TiSiC2 (P-4m2, tetragonal) | MACE-MPA-0 (machine-learned potential) | atomic volume: 11.6 Å³/atom
h-BN (P6_3/mmc, hexagonal), at 1 gigapascals | rev-vdW-DF2 | atomic volume: 8.7 Å³/atom [lab value: BN (P63/mmc) at ambient pressure: volume = 9.04 Å³/atom (diffraction)]
BaPbZr2O6 (Pmm2, orthorhombic), -1.6% [001] uniaxial strain | DFT (PBEsol) | atomic volume: 14.5 Å³/atom
ordered Hf0.25Ti0.75O2 (Cm, monoclinic), -0.75% isotropic strain within the (001) plane | GFN1-xTB (tight binding) | atomic volume: 11.1 Å³/atom
AlAsO4 (P-42_1m, tetragonal) | PET-OMat-S (machine-learned potential) | atomic volume: 9.4 Å³/atom [lab value: AlAsO4 (P3121): volume = 13.66 Å³/atom (diffraction)]
InGaO3 (R3c, rhombohedral) | PW91 | atomic volume: 11.6 Å³/atom [lab value: InGaO3 (P63/mmc): volume = 11.42 Å³/atom (diffraction)]
SrAl2Si2 (P-3m1), -1% uniaxial strain along [0001] | DFT (PBE) | atomic volume: 22.7 Å³/atom
Zr3GeO8 (I-42m, tetragonal) | rigid-ion Morse (force field) | atomic volume: 11.1 Å³/atom [lab value: volume = 10.91 Å³/atom (diffraction)]
In2GaAlSb4 (Pm) | DFT (PBEsol) | atomic volume: 31.5 Å³/atom
BiTaO4 (Cmmm) | vdW-DF-cx | atomic volume: 14.4 Å³/atom [lab value: BiTaO4 (Pnna): volume = 13.72 Å³/atom (diffraction)]
gray antimony (Sb) | DFT (r2SCAN) | atomic volume: 31.5 Å³/atom [lab value: volume = 29.96 Å³/atom (4 K, diffraction)]
CoNbF7 (P21/m) | PBE+U | atomic volume: 15.0 Å³/atom
SiZrO4 (R-3m) | DFT (PBE) | atomic volume: 9.7 Å³/atom [lab value: SiZrO4 (I41/amd): volume = 10.91 Å³/atom (diffraction)]
Ge2As2Te5 (P-3m1, trigonal) | DFT (LDA) | atomic volume: 26.1 Å³/atom
ordered Mg0.5Zn0.5O (C2/m, monoclinic) | DFT (LDA) | atomic volume: 9.2 Å³/atom
CoNiSi4 (R-3m), +1.5% uniaxial strain along [0001] | DFT (PBEsol) | atomic volume: 12.7 Å³/atom
cubic LaH2, initial structure: fluorite | PBE+D4 | atomic volume: 14.5 Å³/atom [lab value: volume = 15.17 Å³/atom (diffraction)]
Fe2PdMn (P3m1, trigonal), -1% isotropic strain within the (0001) plane | rVV10 (remark: not the ground state; doubtful) | atomic volume: 12.1 Å³/atom
CdZn6Se3Te4 (R3m, rhombohedral), +1% isotropic strain within the (0001) plane | DFT (r2SCAN) | atomic volume: 27.2 Å³/atom
Sr2HfNbO6 (P4/mmm, tetragonal) | r2SCAN+rVV10 | atomic volume: 13.5 Å³/atom
K2Si2O5 (I41/a), -2% biaxial strain in the (110) plane | PET-OMAD-S (machine-learned potential) | atomic volume: 16.2 Å³/atom [lab value: unstrained K2Si2O5 (Cc): volume = 15.15 Å³/atom (150 K, diffraction)]
Co4Pd3Ni (Amm2, orthorhombic), -2% isotropic strain within the (001) plane | EAM (force field) | atomic volume: 12.5 Å³/atom
Li2TaNbO6 (R-3, rhombohedral) | PET-OMat-S (machine-learned potential) | atomic volume: 11.0 Å³/atom
ordered Sn0.25Ge0.75 (P-4m2, tetragonal), +2% [110] uniaxial strain | PET-OMat-S (machine-learned potential) | atomic volume: 27.2 Å³/atom
In3AlSb2As2 (C2) | DFT (PBEsol) | atomic volume: 29.6 Å³/atom
Pb3SSeTe (P3m1, trigonal) | DFT (LDA) | atomic volume: 28.1 Å³/atom
HoCr3Mn4O12 (Im-3, cubic) | PBE+U | atomic volume: 10.5 Å³/atom
YCrSnO5 (P-1, triclinic) | PBE+U | atomic volume: 15.4 Å³/atom
TiMoIr3Co3 (P-4m2, tetragonal), +1% isotropic strain within the (001) plane | LAK | atomic volume: 13.5 Å³/atom
alpha-FeF3, +3% isotropic strain within the (0001) plane | DFT (PBE) (remark: doubtful) | atomic volume: 14.9 Å³/atom [lab value: unstrained FeF3 (R-3c): volume = 12.98 Å³/atom (diffraction)]
B2NAs (P-6m2, hexagonal) | DFT (LDA) | atomic volume: 12.8 Å³/atom
ordered W0.5Mo0.5N (P3m1, trigonal) | DFT (PBEsol) | atomic volume: 9.9 Å³/atom